Computed values

DFT-PBEsol gives ZnO [F-43m] an atomic volume of 11.8 Å³/atom. In experiments on ZnO (P63mc), the volume is 11.90 Å³/atom (293 K, diffraction).

SevenNet-0 (machine-learned potential) predicts that NbGe [Fm-3m] has an atomic volume of 17.7 Å³/atom.

PET-OMat-S (machine-learned potential) gives tetragonal SrPbTi<sub>2</sub>S<sub>6</sub> [P4/mmm] an atomic volume of 21.8 Å³/atom.

rev-vdW-DF2 gives trigonal GeBi<sub>3</sub>SbSe<sub>7</sub> [P3m1] an atomic volume of 27.5 Å³/atom.

PET-OMAD-S (machine-learned potential) predicts that bct Si [I4/mmm] has an atomic volume of 21.1 Å³/atom. As measured, Si (Fd-3m) has a volume of 20.02 Å³/atom (diffraction).

GFN1-xTB (tight binding) predicts that tetragonal ordered Sn<sub>0.2</sub>Si<sub>0.8</sub>C [I-4m2] (+1.5% (100) biaxial strain) has an atomic volume of 11.9 Å³/atom.

RPBE+D3 gives zinc-blende GaSb [F-43m] (+3% (001) biaxial strain) an atomic volume of 30.5 Å³/atom.

DFT-PBE predicts that monoclinic AlSbP<sub>2</sub>F<sub>2</sub> [P2/m] has an atomic volume of 19.7 Å³/atom.

DFT-PBE gives face-centered cubic Co an atomic volume of 11.0 Å³/atom. When it is measured, the volume is 11.13 Å³/atom (diffraction).

PET-OMat-S (machine-learned potential) predicts that Mn2PdPtNi4 [Pmm2] has an atomic volume of 12.6 Å³/atom.

DFT-PBE gives HfTiO4 [Pmmm] (-1.5% uniaxial strain along [010]) an atomic volume of 11.6 Å³/atom.

MACE-MPA-0 (machine-learned potential) gives CdSnO3 [C2/m] (-1% biaxial strain in the (010) plane) an atomic volume of 14.3 Å³/atom.